Computed values

formula & symmetry & case & functional & remark & highest-frequency Γ mode without LO–TO splitting [1/cm] & measured \\
\hline
MgTiN$_{2}$ & I4$_{1}$/amd, tetragonal & - & HSE06 hybrid DFT & without LO-TO splitting & 614 & - \\
CrB$_{2}$ & R-3m, rhombohedral & - & HSE06 hybrid DFT & without LO-TO splitting & 1074 & - \\
Sn$_{2}$S$_{3}$ & P-3m1, trigonal & lattice parameters set to Sn$_{2}$Se$_{3}$ values & r2SCAN+rVV10 & without LO-TO splitting & 264 & - \\
ZrS3 & P21/m & +0.75% uniaxial strain along [100] & rev-vdW-DF2 & without LO-TO splitting & 504 & unstrained ZrS3 (P21/m): highest zone-centre phonon = 525 cm⁻¹ (Raman) \\
SnI2 & R-3m & - & rev-vdW-DF2 & without LO-TO splitting & 135 & - \\
ordered In$_{0.5}$Ga$_{0.5}$P$_{0.5}$Sb$_{0.5}$ & P3m1, trigonal & - & DFT-LDA & without LO-TO splitting & 341 & - \\
NiAuTe & F-43m, cubic & lattice parameters set to NiCuTe values & MACE-MPA-0 (machine-learned potential) & without LO-TO splitting & 229 & - \\
BaCuIn$_{3}$ & I-4m2, tetragonal & - & r2SCAN meta-GGA & without LO-TO splitting & 165 & - \\
WRu$_{2}$Ag & Ama2, orthorhombic & - & GGA-PBEsol & without LO-TO splitting & 252 & - \\
ordered Hf$_{2}$Ta$_{0.5}$Nb$_{0.5}$C$_{3}$ & C2/m, monoclinic & - & PET-OMat-S (machine-learned potential) & without LO-TO splitting & 685 & - \\
CsKAsH & P3m1, trigonal & - & BEEF-vdW & without LO-TO splitting & 1883 & - \\
AgGa$_{2}$AsTe$_{2}$ & I-4m2, tetragonal & - & r2SCAN meta-GGA & without LO-TO splitting & 248 & - \\